formula, space group, experiment, theory, volume [Å³ per atom]
CoTaZr, Fddd, -, DFT (r2SCAN), 16.6
LaAg3(CN)6·3H2O, P63/mcm, "volume 14.81 Å³/atom (213 K, diffraction)", r2SCAN+rVV10, 13.7
F7Fr3Np, Cm, -, DFT (r2SCAN), 25.7
SrZnSbF, P4/nmm, -, DFT (r2SCAN), 21.8
CaMgSn, P4/nmm, CaMgSn (Pnma): volume 26.68 Å³/atom (diffraction), DFT (r2SCAN), 27.5
CoMn2Pt8, C2/m, -, DFT (r2SCAN), 14.8
CuPtTi2, P4/mmm, -, DFT (r2SCAN), 14.8
CCoMgRu2, P4/mmm, -, DFT (r2SCAN), 12.4
Ba2Cu2O10PtSrY2, C2/m, -, r2SCAN+U, 14.0
Ag2MgSc2, P4/mbm, -, DFT (r2SCAN), 20.9
ScZr3Co8, R3m, -, DFT (r2SCAN), 13.8
Cr2Co21B6, Fm-3m, -, DFT (r2SCAN), 9.7
Ca2PdPt3Si4, P-4m2, -, DFT (r2SCAN), 17.4
Fe7Ga2La3, R-3m, -, DFT (r2SCAN), 17.5
NaBiWO4(SeO4), I-4, -, DFT (r2SCAN), 13.0
CoV2O6·2H2O, Pnma, "volume 11.77 Å³/atom (273 K, diffraction)", r2SCAN+U, 11.8
Mo3Nb2Ti2, C2/m, -, DFT (r2SCAN), 16.4
C10H8Cl2CoN2, P-1, "volume 11.46 Å³/atom (180 K, diffraction)", r2SCAN+rVV10, 11.0
Cl12Cs4SbTl, I41/amd, -, r2SCAN+rVV10, 30.4
Cu2FeLa6, P21/c, -, DFT (r2SCAN), 29.9
Au2In4Pd, R-3m, -, DFT (r2SCAN), 22.3
NRh2Zr6, P21/c, -, DFT (r2SCAN), 19.2
As6Ir2Ni4Sr3, Immm, -, DFT (r2SCAN), 19.1
Hf4AlC2S, P-6m2, -, DFT (r2SCAN), 15.7
Ni2Sc13, P-1, -, DFT (r2SCAN), 22.5
La5Co2Cu, I4/mcm, -, DFT (r2SCAN), 26.1
Co2Ga2La2N, C2/m, -, DFT (r2SCAN), 18.5
Br4Cs3Ga, Pmn21, -, r2SCAN+rVV10, 43.3
AlIrO6Ru, P-31c, -, DFT (r2SCAN), 9.8
MnO4W, P21/c, MnO4W (P2/c): volume 11.58 Å³/atom (diffraction), r2SCAN+U, 11.7
AgC2N2H4S, P-1, "volume 12.22 Å³/atom (293 K, diffraction)", r2SCAN+rVV10, 11.5
C11H17F3N2O2, P-1, -, r2SCAN+rVV10, 8.8